crystal & space group & case & functional & remark & computed band gap [eV] & observed \\
\hline
Zn$_3$Ga$_4$Ba & P4/mmm, no. 123 & - & vdW-DF-C09 & - & 0.00 & - \\
AlBiO$_3$ & Cm, no. 8 & on the lattice of BiGaO3 & HSE06 & - & 3.61 & - \\
Cd3GeN & Pm-3m & on the lattice of Mg3GeN & LDA & - & 0.00 & - \\
NiCu$_2$SiO$_4$ & P2/m, no. 10 & -1.6% uniaxial strain along [001] & evGW0@r2SCAN & - & 2.86 & - \\
aluminum nitride & F$\bar{4}$3m, no. 216 & +3% biaxial strain in the (001) plane, other dimensions held & TASK & - & 4.43 & unstrained AlN (zincblende, F-43m): band gap 5.4 eV (298 K) \\
ScGaN2 & P2/m & +2.4% biaxial strain in the (100) plane & HSE06 & - & 2.34 & - \\
Y$_2$Cs$_2$S$_3$Te & P3m1, no. 156 & - & HSE06 & - & 1.70 & - \\
ZnMg$_2$BeS$_4$ & P$\bar{4}$2m, no. 111 & - & r2SCAN & - & 3.75 & - \\
PtSn$_3$S$_4$Se$_4$ & P3m1, no. 156 & - & HSE06+D3(BJ) & - & 1.54 & - \\
AlIn$_3$Se$_6$ & R3, no. 146 & -1.5% biaxial strain in the (0001) plane & HSE06 & - & 0.55 & - \\
Zr2TiRh9 & P-3m1 & - & rev-vdW-DF2 & - & 0.00 & - \\
In$_5$As$_4$Sb & R3m, no. 160 & at 2 GPa & vdW-DF-C09 & - & 0.00 & - \\
PtPdTi$_6$ & Pm$\bar{3}$, no. 200 & +2.25% biaxial strain in the (110) plane, other dimensions held & HSE06 & - & 0.00 & - \\
In5GaAs3PSb2 & P1 & -2.4% biaxial strain in the (010) plane & WC & - & 0.00 & - \\
As$_4$Se$_5$ & P2$_1$/m, no. 11 & - & rVV10 & - & 0.88 & - \\
Al$_2$TlIn$_2$Sb$_5$ & Imm2, no. 44 & at 3 GPa & HSE06 & - & 0.82 & - \\
AgLuSSe & R$\bar{3}$m, no. 166 & +1.5% biaxial strain in the (11-20) plane & HISS & - & 2.62 & - \\
Mg$_3$Sb$_2$O$_8$ & R$\bar{3}$m, no. 166 & - & PBEsol & doubtful: two programs disagree under PBEsol & 1.40 & - \\
PdAgO2 & P63/mmc & - & HSE06 & - & 0.00 & - \\
TiZrS$_6$ & Pm, no. 6 & - & PBEsol+DMFT & - & 0.71 & - \\
Ag$_3$PSe$_4$ & Pmn2$_1$, no. 31 & - & PBEsol & - & 0.34 & - \\
Hg3ZnSe2Te2 & R3m & - & PBEsol0 & - & 0.46 & - \\
PtLuGe$_3$ & I4mm, no. 107 & - & HSE06 & - & 0.00 & - \\
Be$_2$LiKP$_2$ & C2/m, no. 12 & - & LC-ωPBE & - & 6.60 & - \\
Y$_3$ZnN & Pm$\bar{3}$m, no. 221 & on the lattice of MgY3N & r2SCAN & - & 0.00 & - \\
Cd$_3$MgSe$_4$ & R3m, no. 160 & - & HSE06 & - & 1.82 & - \\
Mg$_2$Sr$_3$BaAs$_2$P$_2$ & Cm, no. 8 & - & r2SCAN & - & 1.41 & - \\
In$_5$P$_4$As & Imm2, no. 44 & - & revTPSS & - & 0.47 & - \\
Ba$_2$SeTe & R3m, no. 160 & - & PBEsol+D3 & - & 2.18 & - \\
GaNbO4 & I41md & - & PBEsol & - & 1.88 & - \\
Sn$_3$SSe$_5$ & R3, no. 146 & - & evGW0@r2SCAN & - & 1.58 & Sn3SSe5 (alloy, P-3m1): optical gap 1.41 eV (300 K, piezoreflectance) \\
Heusler LiAg2In & Fm-3m & - & HISS & - & 0.00 & - \\